formula; symmetry; system; observed; functional; remark; V/N [A^3/atom]
Mo₂Se₅Te₃Ti₂; P3m1; -; -; r2SCAN+rVV10; -; 23.4
ZnCdTe2; P-4m2; 3 + 3 superlattice; -; bond-order (force field); -; 30.6
magnesium silicon arsenide (MgSiAs₂); Pna2₁; -; -; r²SCAN; -; 23.5
Mn₄S₃Te; Cm; -; -; PET-OMat-S (machine-learned potential); not the ground state; 24.4
VRh; Cmmm; +1.5% biaxial strain in the (100) plane; unstrained VRh (P4/mmm): volume 13.58 Å³/atom (diffraction); HISS; -; 13.4
CN₅V₆; Amm2; -; -; GGA-PBEsol; -; 9.1
NiV₅; Cmmm; -; -; HISS; -; 12.5
AsRbS₂; Cc; (010) plane strained biaxially by +2%; -; DFT-LDA; -; 29.9
Cd5ZnO6; P-4m2; -; -; PBEsol0; -; 18.4
ScBrI2; C2/m; at 6 GPa; -; DFT-LDA; -; 27.5
Ti; P6/mmm; -0.75% uniaxial strain along [0001]; unstrained Ti (P63/mmc): volume 17.64 Å³/atom (diffraction); GFN1-xTB (tight binding); -; 18.2
B₂Co₂Nb; I4/mmm; -; -; WC; -; 9.5